DFT results

DFT-LDA run on MgZnO2 (space group P3m1), neutral O vacancy (next to 1 Mg and 3 Zn), 36-atom cell, from the pure elements (remark: doubtful: it includes the strain energy of another functional's geometry) finished: formation energy = 5.03 eV
DFT-LDA run on Hf6S6Te5Se (space group P31m) (remark: doubtful: it includes the strain energy of another functional's geometry) finished: formation energy = -1.33 eV per atom
DFT (r2SCAN) run on Ta₃Ti (space group Fm3̄m) finished: density of states within about 0.4 eV of the Fermi level = 1.508 states/eV per atom, energy of mixing from Ta and Ti in the Im-3m structure = 24.05 meV/atom
WC run on Ti₂PtNiSi₂ (010) surface (space group P2₁/m), 7.4 Å film (remark: doubtful: it includes the strain energy of another functional's geometry) finished: surface energy = 2.63 J/m²
DFT (PBEsol) run on Pd2Ni3 (space group Immm), (001) surface, 19.9 Å film finished: surface energy = 1.93 J/m²
DFT (PBEsol) run on B4 magnesium oxide (101̄0) surface, 8.6 Å film finished: ionization potential = 5.50 eV [experimental value: MgO (Fm-3m): ionisation energy 6.7 eV (MIES)]
DFT (r2SCAN) run on B₃P₂As (space group Imm2), sulfur-for-arsenic substitution, 1 in 5 (remark: doubtful) finished: substitution energy = 1.16 eV
DFT (PBEsol) run on Co₂Sb (100) surface (space group P4/nmm), 5.6 Å film finished: mean distance to the nearest neighbour = 2.434 Å, distance between the film's outermost nuclei = 3.853 Å, shortest distance between two atoms = 2.360 Å
DFT (r2SCAN) run on Ir₃Al (space group Pm3̄m), neutral antisite aluminum on the iridium sublattice, 32-atom cell finished: mean outward shift of the defect site's first shell of neighbours = 0.004 Å, largest shift of a host atom = 0.083 Å
DFT (r2SCAN) run on zincblende aluminum arsenide (space group F4̄3m), silicon-for-aluminum substitution, 1 in 16 finished: lattice constant a = 5.666 Å, mean distance from the doped site to its 4 nearest neighbours = 2.413 Å, change in volume per atom = -0.550 %
DFT (PBE) run on BaSrNb₂O₆ (space group P4/mmm), nitrogen-for-oxygen substitution (site 3 of 3), 16.7% N finished: density of states within about 0.4 eV of the Fermi level = 0.197 states/eV per atom
DFT (PBE) run on GeSi₂N₄ (space group Pm), neutral antisite germanium on the silicon sublattice (site 1 of 4), 28-atom cell finished: mean outward shift of the defect site's first shell of neighbours = 0.079 Å, largest shift of a host atom = 0.083 Å
DFT (PBEsol) run on Cu3Au-type HfRh₃ finished: volume = 14.8 Å³ per atom [experimental value: volume 14.96 Å³/atom (diffraction)]
r2SCAN+rVV10 run on MgS (magnesium sulfide) (space group P6₃mc), (101̄0) face, 10.5 Å film finished: electron affinity = 3.77 eV
DFT (PBEsol) run on Hg₂Zn₂S₃Se (space group P3m1) finished: lattice constant a = 3.992 Å, lattice constant c = 13.35 Å
PBE+D3(BJ) run on MnBi₂Se₂Te₂ (space group R3̄m) finished: volume = 28.0 Å³ per atom
DFT (PBEsol) run on LiFeO₂ (lithium iron(III) oxide) (space group I4₁/amd), manganese-for-iron substitution, 1 in 8 finished: lattice constant a = 3.994 Å, lattice constant c = 8.162 Å, mean distance from the doped site to its 6 nearest neighbours = 1.928 Å, change in volume per atom = 0.679 %
DFT (PBE) run on CaGa2P2 (space group P63/mmc), neutral H interstitial, 30-atom cell finished: largest shift of a host atom = 0.255 Å
DFT (PBEsol) run on zinc-blende InAs (space group F-43m) (remark: doubtful) finished: shear modulus (Hill average) = 22.85 GPa, Young's modulus (Hill average) = 60.32 GPa, elastic constant C11 = 76.40 GPa, elastic constant C12 = 45.52 GPa, elastic constant C44 = 29.72 GPa, Poisson's ratio (Hill average) = 0.320 [experimental value: shear modulus 30.5 GPa (isotropic average), Young's modulus 74 GPa, C11 83.3 GPa (cubic, 298 K), C12 45.26 GPa, C44 39.6 GPa (single crystal, 298 K, adiabatic), Poisson's ratio 0.282 (isotropic average of measured elastic constants)]
DFT (PBEsol) run on Hf₂MoWO₁₀ (space group Cm) finished: mean distance from W to its 6 nearest neighbours = 1.920 Å, mean distance from Mo to its 6 nearest neighbours = 1.917 Å
MACE-MPA-0 (machine-learned potential) run on CeTiS2 (space group R-3m) finished: formation energy = -1.61 eV per atom
DFT-LDA run on B2 ruthenium monosilicide (110) surface, 8.2 Å film finished: mean distance to the nearest neighbour = 2.453 Å, distance between the film's outermost nuclei = 6.176 Å, shortest distance between two atoms = 2.406 Å
RPBE run on reidite (ZrSiO4) (space group I41/a), In substituting for Zr, 25% In finished: calculated widest gap near the Fermi level = 4.020 eV, calculated gap between filled and empty levels = 0.000 eV [experimental value: undoped ZrSiO4 (phase not stated): band gap 6.5 eV]
DFT (PBE) run on zinc-blende GaN (space group F-43m), (110) surface, 8.0 Å film finished: ionization potential = 5.74 eV [experimental value: GaN (P63mc): ionisation energy 7.5 eV (p-type; sum of electron affinity and band gap)]
DFT-LDA run on Li₂ZrMoO₆ (112̄0) surface (space group R3̄), 5.1 Å film finished: calculated band gap = 3.45 eV
MACE-MPA-0 (machine-learned potential) run on TiSi (titanium monosilicide) (space group Cmmm) finished: volume = 14.4 Å³ per atom
DFT (PBEsol) run on MgCdCaO₃ (space group C2/m) finished: bulk modulus = 107 GPa
HSEsol run on BiSeI (bismuth selenoiodide) (space group Pnma), (010) face, 4.2 Å film finished: calculated smallest direct gap = 2.788 eV [experimental value: BiSeI (Pnma): smallest direct gap 1.39 eV (film, room-temperature photoluminescence peak)]
DFT (r2SCAN) run on C15 ZrV2 (space group Fd-3m), neutral V vacancy, 24-atom cell, V-rich finished: formation energy = 2.00 eV
DFT-LDA run on CuZnO₂ (space group P3m1), chlorine-for-oxygen substitution (site 2 of 6), 1 in 18 (remark: doubtful: it includes the strain energy of another functional's geometry) finished: substitution energy = 0.99 eV
DFT-LDA run on MoTe4Br (space group P-1) (remark: doubtful) finished: mean electron effective mass = 0.36 electron masses
DFT (PBE) run on HfSSe (space group P3m1), atomically thin sheet, 1 layer (remark: doubtful) finished: electron affinity = 5.06 eV